Formula  Symmetry  lab value  Functional  V/N [A^3/atom]
L10 CoPt  P4/mmm  volume = 13.34 Å³/atom (diffraction)  r2SCAN+rVV10  13.2
cadmium titanium nitride (CdTi6N4)  Cmcm  -  r2SCAN+rVV10  11.7
platinum germanide (PtGe4)  Ccce  -  DFT (r2SCAN)  17.8
ordered AgGaTe0.5Se1.5  C2  -  HSE06+D3  25.2
Er-Mg-Ru compound Er2Mg3Ru  P4/mmm  -  r2SCAN+rVV10  22.8
Y2SiP  Cmcm  -  optB86b-vdW  22.1
Ca-Zn compound Ca5Zn3  I4/mcm  -  DFT (r2SCAN)  29.4
Pd4Sb3Te5  R3  -  r2SCAN+rVV10  23.9
Hf4ZrN5  R-3m  -  DFT (r2SCAN)  11.7
parascandolaite (KMgF3)  -  volume = 12.67 Å³/atom (diffraction)  DFT (r2SCAN)  12.6
nickel gallium boride (Ni9GaB8)  Cmcm  -  DFT (r2SCAN)  8.5
MnB2O4  P21/c  -  r2SCAN+U  8.3
Co-Ni-Cu compound Co2Ni2Cu  P-3m1  -  DFT (r2SCAN)  10.8
titanium tantalum tin carbide (TiTaSnC)  P6_3mc  -  DFT (r2SCAN)  15.1
CaFe2O4-type SrIn2O4  -  volume = 13.10 Å³/atom (diffraction)  DFT (r2SCAN)  13.3
usovite (Ba2CaMgAl2F14)  -  volume = 12.85 Å³/atom (diffraction)  DFT (r2SCAN)  12.8
scandium tin boride (Sc17SnB36)  R-3m  -  DFT (r2SCAN)  10.1
Sr2MnSn2O8  C2/m  -  r2SCAN+rVV10  13.8
ordered Mg1.5Hg0.5Rh  C2/m  -  DFT (r2SCAN)  16.1
calcium gallium phosphide (Ca3Ga2P4)  C2/c  -  r2SCAN+rVV10  22.0
Rb3Au3Sb2  R-3m  volume = 32.49 Å³/atom (diffraction)  r2SCAN+rVV10  32.2
scandium bismuth telluride (Sc5Bi4Te)  I4/m  -  DFT (PBEsol)  25.8
Sc2TeS2  Immm  -  r2SCAN+rVV10  24.8
CaSn4Te5  I4/mmm  -  rev-vdW-DF2  32.4